Simulation summary

formula & symmetry & system & method & remark & result & measured \\
\hline
Pb4CdS5 & Immm & - & HSE06 hybrid DFT & - & calculated energy gap 1.06 eV & - \\
SiC3N4 & Pm & - & DFT (PBEsol) & - & directional harmonic mean hole mass ⟨1/m_h*⟩⁻¹ 0.694 m₀; enthalpy of mixing ΔH_mix from the Pnnm end members CN and SiN 226.1 meV/atom & - \\
Au3InSb2 & I4/mmm & (110) surface, 11.2 Å film & HSE06 hybrid DFT & - & workfunction 4.66 eV & - \\
ceria (CeO₂) & Fm-3m & (111) face, slab thickness = 9.3 Å & HISS & - & ionization potential (IP) 7.79 eV & CeO2 (Fm-3m): ionisation energy = 7.55 eV (film, (111) face, photoelectron spectroscopy) \\
CoIr₃ & P-6m2 & - & r2SCAN meta-GGA & - & net magnetization 0.65 μB/atom & - \\
SrBa₃ & P-6m2 & - & r2SCAN meta-GGA & - & electronic density of states near the Fermi level (within about 0.4 eV) 1.684 states/eV per atom & - \\
NaCsTe(100) & P4/nmm & slab thickness = 13.1 Å & DFT-LDA & - & electron affinity (EA) 2.40 eV & - \\
GaCoMo & F-43m & point defect Ni_Co, 1/8 substitution & DFT-LDA & doubtful & ΔE_sub 0.61 eV & - \\
GaCu₃La₂ & Fmmm & neutral point defect La_Ga, pure-element reservoirs, 36-atom supercell & SevenNet-0 (machine-learned potential) & - & formation energy 1.89 eV & - \\
ZrCr6Ge6 & P6/mmm & (10-11) surface, 11.5 Å film & HSE06 hybrid DFT & doubtful: it includes the strain energy of another functional's geometry & γ_surf 1.94 J m⁻² & - \\
Cu₂GeS₃ & Imm2 & point defect Sb_S (next to 3 Cu and 1 Ge), 1/15 substitution & DFT-LDA & doubtful: it includes the strain energy of another functional's geometry & ΔE_sub 2.05 eV & - \\
Ir₁₀NbZr & C2/m & - & r²SCAN+rVV10 & - & formation energy from the elements -0.43 eV/atom & - \\
C54-TiSi₂ & - & point defect Cr_Si, 1/24 substitution & HSE03 & - & electronic density of states near the Fermi level (within about 0.4 eV) 0.339 states/eV per atom & - \\
SiGe & Pmma & - & HSE06 hybrid DFT & - & length of lattice vector a 3.931 Å; b-axis lattice constant 3.931 Å; lattice parameter c 16.64 Å; theoretical density 3.902 g/cm^3; nearest-neighbor distance averaged over all atoms 2.394 Å; shortest distance between non-H atoms 2.374 Å & - \\
ZrGe₂O₆(10-10) & P-31m & slab thickness = 12.7 Å & DFT (PBEsol) & - & calculated direct gap E_g,dir 2.783 eV & - \\
GeSi3 & Pmmn & (001) surface, 16.4 Å film, hydrogen-capped & HSE12 & - & ionization potential (IP) 5.25 eV & - \\